LaMgPtGe₂ (I4̄m2) was studied in LDA, where its average DOS within approximately ±0.2 eV of the Fermi level equals 0.267 states/eV per atom.
Ni₄AuIn₃ (P4/mmm) was studied in SevenNet-l3i5 (machine-learned potential) (remark: doubtful: it relaxed to a cell whose proportions differ from the given one's by over 8%), where its elastic constant C44 equals 47.00 GPa, its ν (Hill average) equals 0.431, its longitudinal wave velocity of the polycrystalline aggregate equals 3.922 km s⁻¹, its transverse acoustic velocity vT in polycrystalline form equals 1.368 km s⁻¹ and its θD from elastic constants equals 186.7 K.
Within GFN1-xTB (tight binding), Ge₅C (I4̄m2) is found to have a cell volume per atom of 20.2 Å³ per atom.
LaCu₄In (F4̄3m) (-2% biaxial strain in the (001) plane) was studied in PET-OMat-S (machine-learned potential), where its cell volume per atom equals 16.7 Å³ per atom.
1T-NbTe₂ was studied in vdW-DF3-opt2, where its average DOS within approximately ±0.4 eV of the Fermi level equals 0.624 states/eV per atom.
Within r²SCAN, Cs₂SeI₄ (I4/mmm) (-1.2% biaxial strain in the (001) plane) is found to have a static relative permittivity of 6.9.
In2GaAlP4 (P3m1) was studied in HSE, where its calculated lowest direct band-gap energy E_dir equals 1.621 eV.
La₄Pd₃O₈ (I4/mmm) (+0.8% biaxial strain in the (001) plane) was studied in MACE-MPA-0 (machine-learned potential), where its cell volume per atom equals 15.2 Å³ per atom.
Sn2SSe3 (P-1) was studied in rVV10 (remark: without LO-TO splitting), where its highest-frequency Γ mode without LO–TO splitting equals 267 cm⁻¹.
Nb₃Ir₂NiZnAl₂ (Amm2) was studied in GGA-PBEsol, where its bulk resistivity at room temperature equals 94.3 μΩ cm.
In₂Ga₃P₄Sb (R3m) (-0.8% biaxial strain in the (0001) plane) was studied in r²SCAN, where its cell volume per atom equals 23.8 Å³ per atom.
BiSbTe₅ (Cm) (-3% uniaxial strain along [010], other dimensions held) was studied in PET-MAD-S 1.6+D3(BJ) (machine-learned potential), where its strain energy equals 6.670 meV atom⁻¹ and its uniaxial stress σ (positive in tension) equals -1.959 GPa.
Within GGA-PBEsol, SrCu₂Al₃ (P6/mmm) (remark: without LO-TO splitting) is found to have a highest-frequency Γ mode without LO–TO splitting of 379 cm⁻¹.
BN (F-43m) was studied in HSE, where its cell volume per atom equals 5.8 Å³ per atom. As measured, it has a volume of 5.91 Å³/atom (diffraction).
Ta₄C₃Si (Pmm2) was studied in HISS+SOC, where its calculated band-gap energy equals 0.00 eV.
Within HSE, LaYCu2S4 (P-3m1) is found to have a calculated band-gap energy of 3.02 eV.
Within HSE, In2HfN3 (P-3m1) is found to have a calculated band-gap energy of 0.00 eV.
Within PET-OMAD-S+D3(BJ) (machine-learned potential), Hg₂Zn₃SeTe₄ (R3m) (remark: without LO-TO splitting) is found to have a highest-frequency Γ mode without LO–TO splitting of 202 cm⁻¹.
Within GGA-PBEsol, Na₄Se₃S (P3m1) (remark: without LO-TO splitting) is found to have a highest-frequency Γ mode without LO–TO splitting of 338 cm⁻¹.
Within HSE, HfTiS₄ (C2/c) (remark: doubtful: it includes the strain energy of another functional's geometry) is found to have a ΔEf of -1.57 eV atom⁻¹.
Within GGA-PBEsol, Lu₂C₃N₆ (R32) is found to have an orientationally averaged electronic relative permittivity εr,∞ of 3.957, a direction-averaged n(0) of 1.989 and a double refraction (ne − no) of 0.652.
Within MACE-MPA-0 (machine-learned potential), epsilon-Ti₂N (P4₂/mnm) (-1% biaxial strain in the (110) plane) is found to have a lowest Γ-point phonon frequency excluding acoustic modes (imaginary reported as negative) of 94.12 cm⁻¹.
Within WC, PtCdAgZn (P4mm) (on the lattice of PtAuAgZn) is found to have an average DOS within approximately ±0.2 eV of the Fermi level of 0.305 states/eV per atom.
MgZnO₂ (P4̄m2) (at 15 GPa) was studied in rigid-ion Morse (force field), where its cell volume per atom equals 9.8 Å³ per atom.